## NbTaSi3C5 in P3m1, at 6 GPa
r2SCAN results
volume strain εV: -2.704 %

## 4H-SiC, +1.6% uniaxial strain along [11-20]
HSE06 results
computed band-gap energy: 3.08 eV
experiment: unstrained SiC (4H, P63mc): band gap 3.2 eV (scanning tunnelling spectroscopy)

## W2V3Nb in P3m1
PBEsol results
polycrystalline P-wave velocity: 5.121 km s⁻¹
transverse elastic wave velocity in the polycrystal: 2.170 km s⁻¹
elastic-constant Debye temperature TD: 298.7 K

## IrKS2 in R-3m
PET-OMat-S (machine-learned potential) results
heat of formation: -0.43 eV/atom

## In2Pt2CdMg in P-4m2, +1% biaxial strain in the (001) plane
PET-OMAD-S (machine-learned potential) results
strain energy: 1.225 meV/atom
mean in-plane stress σ∥ (positive = tensile): 0.928 GPa

## PdCoNb4Ti6 in I4/mmm
PBEsol results
lowest q = 0 optical phonon frequency ν_opt (minus sign if imaginary): 76.07 cm-1

## Pd6Ge2Si in P-6
PBEsol results
lowest q = 0 optical phonon frequency ν_opt (minus sign if imaginary): 39.53 cm-1
e-ph resistivity at room temperature (I ∥ ab): 23.16 μΩ cm
phonon contribution to the c-axis resistivity at room temperature: 18.95 μΩ cm
electron-phonon coupling parameter: 0.323
mean free path le of conduction electrons at room temperature: 9.289 nm

## SnCaSrO4 in Pmc2_1
PBEsol results
modulus of rigidity (Hill average): 59.28 GPa
Hill Young's modulus EH: 152.6 GPa
maximum zone-centre vibrational frequency of the computational cell: 588.1 cm-1
alloy formation enthalpy from the Pbam parent compounds Ca2SnO4 and Sr2SnO4: 8.252 meV/atom
Poisson's ratio (Hill): 0.287
polycrystalline P-wave velocity: 6.093 km s⁻¹

## SnRh2Mn in I4/mmm
PBEsol results
net magnetization: 0.00 μB/atom
experiment: SnRh2Mn (L21, Fm-3m): saturation moment per atom 0.775 μB (spontaneous magnetisation at 4.2 or 5 K)

## Ni5Ti in Cmmm, -1% uniaxial strain along [001]
PBEsol results
remark: without LO-TO splitting
ω_max(Γ): 285 cm-1

## AlLuCO in P6_3mc
PBEsol results
lowest q = 0 optical phonon frequency ν_opt (minus sign if imaginary): 72.86 cm-1
one-third of the trace of the high-frequency dielectric tensor: 7.494
average κL at room temperature: 20.92 W m-1 K-1
basal-plane (⊥ c) lattice thermal conductivity at room temperature: 22.86 W m-1 K-1
isotopically pure lattice thermal conductivity κ_pure at room temperature, averaged over x, y and z: 20.94 W m-1 K-1
long-wavelength index of refraction (isotropic average): 2.737

## NaCl-type HfC
PBEsol results
intrinsic resistivity at 300 K: 13.6 μΩ cm
experiment: resistivity 39 μΩ cm (298 K)